Computed values

* NaCuH2S2 (space group Pccm), -1% biaxial strain in the (010) plane: r²SCAN longest center-to-vertex distance in the S coordination polyhedron 1.353 Å
* layered perovskite potassium tetrafluoronickelate, [100], [001] shear strain component = +2.25%: LDA+U maximum spin magnetic moment on a single atom 1.714 Bohr magnetons; vs experimental value: unstrained K2NiF4 (K2NiF4 type, I4/mmm): ordered moment 2 μB (for Ni)
* tetragonal Mn3Sn (space group I4/mmm, no. 139), ε_biax = +3.6% in the (001) plane, all other strains zero: PBE theoretical band gap 0.00 eV; vs experimental value: unstrained Mn3Sn (P63/mmc): band gap 0 eV (a metal, no gap)
* rhombohedral Ti4C3 (space group R3m, no. 160), uniaxial strain ε = -2% along [0001]: PBEsol unit-cell parameter a 3.073 Å, c lattice constant 28.64 Å, mass density 4.839 g cm⁻³, mean NN distance 2.081 Å, shortest C nearest-neighbour distance 2.048 Å, longest center-to-vertex distance in the C coordination polyhedron 2.212 Å
* monoclinic ordered Ge0.25Si0.75O2 (space group C2/m, no. 12): LDA effective mass of electrons 0.51 m_0
* tetragonal Y2Sc2InN5 (space group I4mm, no. 107), under biaxial strain of -2% in the (001) plane: PBEsol E_strained − E_unstrained 11.25 meV per atom, half-trace of the in-plane stress tensor (compression negative) -6.983 GPa
* tetragonal zirconium oxide: PBE (remark: without LO-TO splitting) highest phonon wavenumber at q = 0 (without LO–TO splitting) 621 cm^-1; vs experimental value: highest zone-centre phonon 648 cm⁻¹ (tetragonal, powder, Raman spectroscopy)
* Y2Sc3N5 (space group R-3m), -2.25% biaxial strain in the (10-10) plane: SevenNet-l3i5 (machine-learned potential) E_strained − E_unstrained 15.93 meV per atom, half-trace of the in-plane stress tensor (compression negative) -9.132 GPa
* orthorhombic Ru2Si (space group Pnma, no. 62): PET-OMat-S (machine-learned potential) volume per atom 13.2 Å3/atom
* tetragonal AgAuSn (space group I4mm, no. 107): PBEsol mass density 12.17 g cm⁻³, mean NN distance 2.825 Å, unit-cell parameter a 3.674 Å, c lattice constant 8.563 Å, mean bond length between the Au site and its 12 nearest neighbours 3.060 Å
* orthorhombic BaCaAsI (space group Pmm2, no. 25): SCAN volume per atom 47.6 Å3/atom
* orthorhombic ordered Sn0.25Ge0.75S0.25Se0.75 (space group Pmm2, no. 25), uniaxial strain ε = -1.5% along [001]: PBEsol volume per atom 22.1 Å3/atom